compound & space group & case & functional & remark & calculated bandgap energy [eV] & experiment \\
\hline
MoSSe & P6$_3$mc, #186 & nanosheet, 2L & LDA & - & 0.81 & MoSSe (P3m1): band gap = 1.96 eV (film, 1 layer, 13 K, scanning tunnelling spectroscopy) \\
Ti$_2$ZrSi$_3$O$_{12}$ & P1, #1 & - & PBEsol0 & - & 6.49 & - \\
LaCd intermetallic & - & (110)-oriented slab, around 11 Å in thickness & PBEsol & - & 0.00 & - \\
NaBH$_4$(001) & P4$_2$/nmc, #137 & d$_{slab}$ = 8.7 Å & PBEsol & - & 5.79 & - \\
hafnium zirconium sulfide HfZrS$_4$ & P2$_1$/c, #14 & - & PBE & - & 0.39 & - \\
GaAl$_3$N$_2$P$_2$ & P3m1, #156 & - & PBE & - & 0.00 & - \\
HfTaSe4 & - & sheet & LDA & - & 0.00 & - \\
SbGaSe2Te & R3m & sheet, 1 layer & PBEsol+D3 & doubtful: the gap is so narrow that the bands may be crossed or inverted & 0.06 & - \\
tetragonal ZrO$_2$(100) & - & d$_{slab}$ = 5.3 Å & HSE06@PBE & - & 4.32 & bulk ZrO2 (tetragonal, P42/nmc): band gap = 5.8 eV \\
ZnCd$_2$S$_2$Se(100) & Imm2, #44 & d$_{slab}$ = 8.1 Å & HSE06@PBE & - & 2.73 & - \\
Ge$_5$STe$_4$(010) & Cm, #8 & d$_{slab}$ = 6.2 Å & LDA & - & 0.73 & - \\
CdHgS2 & R3m & - & PBEsol & doubtful: the gap is so narrow that the bands may be crossed or inverted & 0.03 & - \\
GaTlCs$_2$Cl$_3$F$_3$ & R3m, #160 & - & HSE06 & - & 2.08 & - \\
Al$_2$Ga$_3$As$_3$P$_2$ & Cm, #8 & - & r²SCAN & - & 1.74 & - \\
strontium zirconium oxide SrZrO$_3$ & Pnma, #62 & (001)-oriented surface, d$_{slab}$ = 8.6 Å & HSE06@PBE & - & 5.24 & - \\
Zn$_2$SeS & P3m1, #156 & - & PBE0+D3(BJ)-ATM & - & 3.29 & - \\
MoAsF & R3m, #160 & nanosheet, 2L & PBE+D3(BJ) & - & 0.64 & - \\
GaInAsBi(11$\bar{2}$0) & P3m1, #156 & d$_{slab}$ = 8.7 Å & HSE03 & - & 1.15 & - \\
In2GaAs3 & Cc & - & HSE06+D3(BJ) & - & 0.71 & - \\
iron nickel silicide FeNiSi$_4$ & R$\bar{3}$m, #166 & (11$\bar{2}$0)-oriented surface, d$_{slab}$ = 3.8 Å & PBE & doubtful & 0.00 & - \\
B$_2$NP(11$\bar{2}$0) & R3m, #160 & d$_{slab}$ = 5.8 Å & HSE06 & - & 2.06 & - \\
monoclinic HfO$_2$ & P2$_1$/c, #14 & - & HSE06+D3(BJ) & - & 5.65 & band gap = 5.9 eV \\
gallium aluminum nitride GaAl$_3$N$_4$ & P3m1, #156 & (11$\bar{2}$0)-oriented surface, d$_{slab}$ = 6.3 Å & PBE0@PBE & - & 4.49 & Al0.75Ga0.25N (alloy, wurtzite, P63mc): band gap = 5.25 eV (film, 300 K, deep-UV photoluminescence) \\
Rb$_6$IBr$_5$ & C2/m, #12 & - & HSE06@PBE & - & 4.79 & - \\
lithium magnesium nitride LiMgN & Pnma, #62 & - & HSE06@PBE & - & 3.51 & LiMgN (alloy, Fm-3m): band gap = 3.2 eV (photoacoustic spectroscopy) \\
CGeSi$_4$(100) & Imm2, #44 & d$_{slab}$ = 5.4 Å & PBE & - & 0.00 & - \\
indium gallium aluminum phosphide In$_2$GaAl$_2$P$_5$ & R3m, #160 & - & PBEsol & - & 1.11 & - \\
Sb$_2$OS$_2$ & C2/m, #12 & nanosheet, 2L & HSE06@PBE & - & 2.38 & - \\
α-AlH$_3$(11$\bar{2}$0) & - & d$_{slab}$ = 6.7 Å & AM05 & - & 2.02 & bulk AlH3 (R-3c): optical gap = 3.72 eV (powder, UV-vis diffuse reflectance absorption edge) \\
barium silver antimonide Ba$_2$AgSb & Fm$\bar{3}$m, #225 & (110)-oriented surface, d$_{slab}$ = 5.9 Å & PBE & doubtful: the gap is so narrow that the bands may be crossed or inverted & 0.10 & - \\
AlScO$_3$ perovskite(001) & Pnma, #62 & d$_{slab}$ = 7.4 Å & PBEsol & - & 3.72 & - \\
w-BN(11$\bar{2}$0) & - & d$_{slab}$ = 7.7 Å & GLLB-SC & - & 6.82 & bulk BN (hexagonal, P63/mmc): band gap = 5.97 eV (bulk) \\